| formula | space group | theory | cell volume per atom [Å^3/atom] | observed |
|---|---|---|---|---|
| In3VNi2Se6 | P-62m | LDA | 20.5 | - |
| ZrSiP<sub>2</sub> | Pm | HSE | 16.7 | - |
| InGa<sub>2</sub>As<sub>3</sub> | C222 | r²SCAN | 24.6 | - |
| Cu<sub>2</sub>MgSiS<sub>4</sub> | I-42m | r²SCAN | 18.5 | Cu2MgSiS4 (Pmn21): volume 18.83 Å³/atom (293 K, diffraction) |